PBEsol+DMFT predicts that Ta₅Mn₄Ni (space group P4/mmm) (at 16 GPa) has a largest paramagnetic-state d-shell local moment at long times of 0.155 μ_B, a max. d-shell μ_inst of 1.734 μ_B and a quasiparticle mass renormalization of 1.206.
rVV10 predicts that C₁₇H₁₅NO₄ (space group P1) (remark: doubtful) has an electron effective mass of 5.23 mₑ.
GGA-PBEsol predicts that Sr₂UMgO₆ (space group Fm-3m) has a bulk modulus K of 120 GPa.
HSE06 gives Li2MgCl4 (space group Cmmm) a theoretical direct gap Eg,dir of 7.318 eV.
As measured, TaS2 (Fmm2) has a volume of 35.06 Å³/atom (diffraction). rVV10 gives TaS₂ (space group Pa-3) a V/N of 19.2 A^3/atom.
PET-MAD-S 1.6 (machine-learned potential) predicts that VGa (space group Cmcm) has a V/N of 14.0 A^3/atom.
vdW-DF3-opt1 predicts that Zr₃Bi₂Sb (space group Cmcm) has an average DOS within approximately ±0.4 eV of the Fermi level of 0.649 states/eV per atom.
As measured, UCu2P2 (P-3m1) has an ordered moment of 2 μB (for U). TM gives UCu₂P₂ (space group P-3m1) an average DOS within approximately ±0.2 eV of the Fermi level of 0.518 states/eV per atom, a spin polarisation near the Fermi level of 99.17 % and a maximum site-projected spin moment of 1.970 μ_B.
DD-r²SCANH gives thiourea (CH4N2S) phase VI (space group Pnma) (at 4 GPa) a theoretical band gap of 5.18 eV.
r²SCAN gives Ga₄Al₂N₅P (space group Cm) a minimum first-shell coordination distance d_min of P of 2.201 angstrom and a distance from phosphorus to the furthest atom in its first coordination sphere of 2.231 angstrom.
Measurements on C (Fd-3m) find a volume of 5.67 Å³/atom (323 K, diffraction). r²SCAN predicts that M-carbon (C) has a V/N of 5.9 A^3/atom.
GGA-PBEsol predicts that Mn₃NiAl₄ (space group Fmmm) has an average DOS within approximately ±0.4 eV of the Fermi level of 0.681 states/eV per atom, a spin polarisation near the Fermi level of -37.63 %, a maximum site-projected spin moment of 2.125 μ_B and an energy relative to the ordered Pmmm structure of 1.445 meV atom⁻¹.